SevenNet-l3i5 (machine-learned potential) run on cubic LiZrPdIn (F4̄3m) (remark: without LO-TO splitting) finished: top zone-centre optical mode = 309 cm^-1
PET-OMat-S (machine-learned potential) run on orthorhombic PbCdSe₂ (Pmc2₁) (remark: without LO-TO splitting) finished: top zone-centre optical mode = 178 cm^-1
DFT-PBEsol run on monoclinic Lu₂Te₃ (P2₁/m) (remark: without LO-TO splitting) finished: top zone-centre optical mode = 162 cm^-1
DFT-PBEsol run on tetragonal ZrPtAg (I4mm), on the lattice of TiPtAg (remark: without LO-TO splitting) finished: top zone-centre optical mode = 244 cm^-1
N12 run on tetragonal VNi₂Si₂ (I4/mmm) (remark: without LO-TO splitting) finished: top zone-centre optical mode = 584 cm^-1
DFT-PBEsol run on rhombohedral RbNa₄AuP₂ (R3̄m) (remark: without LO-TO splitting) finished: top zone-centre optical mode = 311 cm^-1
SevenNet-l3i5 (machine-learned potential) run on tetragonal CaCu₂SiS₄ (I4̄2m), -0.8% uniaxial strain along [100] (remark: without LO-TO splitting) finished: top zone-centre optical mode = 489 cm^-1
MACE-MPA-0 (machine-learned potential) run on rhombohedral MgGa₂TiO₆ (R3) (remark: without LO-TO splitting) finished: top zone-centre optical mode = 676 cm^-1
hybrid DFT (HSE06) run on monoclinic Ta₂AgPdAl₂ (C2/m) (remark: without LO-TO splitting) finished: top zone-centre optical mode = 470 cm^-1
DFT-PBEsol run on monoclinic CdAl₂Te₂Se₂ (C2) (remark: without LO-TO splitting) finished: top zone-centre optical mode = 354 cm^-1
DFT-PBEsol run on Mg2Si2PSbAs2 (C2), -1.5% biaxial strain in the (001) plane (remark: without LO-TO splitting) finished: top zone-centre optical mode = 465 cm^-1
DFT-PBEsol run on rhombohedral Cu₈SF₆ (R3̄) (remark: without LO-TO splitting) finished: top zone-centre optical mode = 430 cm^-1
BEEF-vdW run on CrB-type CaSi (Cmcm) (remark: without LO-TO splitting) finished: top zone-centre optical mode = 366 cm^-1 [observed: CaSi (Cmcm): highest zone-centre phonon 355.9 cm⁻¹ (film, micro-Raman at room temperature)]
DFT-PBEsol run on chalcopyrite ZnSiSb₂, +1% biaxial strain in the (100) plane (remark: without LO-TO splitting) finished: top zone-centre optical mode = 333 cm^-1
DFT (r2SCAN) run on monoclinic VW₂ (C2/m) (remark: without LO-TO splitting) finished: top zone-centre optical mode = 296 cm^-1
DFT (r2SCAN) run on orthorhombic Fe₅Ga (Cmmm) (remark: without LO-TO splitting) finished: top zone-centre optical mode = 301 cm^-1